crystal & space group & functional & remark & formation energy per atom [eV per atom] & lab value \\
\hline
NiGaAl & F-43m, No. 216 & r2SCAN+rVV10 & - & -0.40 & - \\
TiCu$_{2}$Ir & Pmm2, No. 25 & MS2 & doubtful: it includes the strain energy of another functional's geometry & -0.30 & - \\
HfNb$_{3}$P$_{2}$ & I4mm, No. 107 & WC & doubtful: it includes the strain energy of another functional's geometry & -0.85 & - \\
Cd2Zn3S3Se2 & R3m & LDA & doubtful: it includes the strain energy of another functional's geometry & -0.66 & - \\
ScAuPtZn & F-43m, No. 216 & LDA & - & -0.78 & - \\
Ta$_{2}$PtTi$_{3}$ & R-3m, No. 166 & LDA & doubtful: it includes the strain energy of another functional's geometry & -0.31 & - \\
Mo2RhC & P63/mmc & MACE-MPA-0 (machine-learned potential) & - & -0.10 & - \\
Sr$_{2}$IrH$_{5}$ & I4mm, No. 107 & r2SCAN & - & -0.70 & - \\
Mo$_{3}$Au$_{2}$ & I4/mmm, No. 139 & HSE06 & - & 0.24 & - \\
InAlS$_{2}$ & P-1, No. 2 & LDA & doubtful: it includes the strain energy of another functional's geometry & -0.87 & - \\
MgAgAs-type ScAuSn & - & MACE-MPA-0 (machine-learned potential) & - & -0.75 & - \\
RuGa$_{2}$ & P4/mmm, No. 123 & r2SCAN & - & -0.35 & RuGa2 (Fddd): formation enthalpy -123 kJ/mol (give or take 0.017, by direct synthesis calorimetry) \\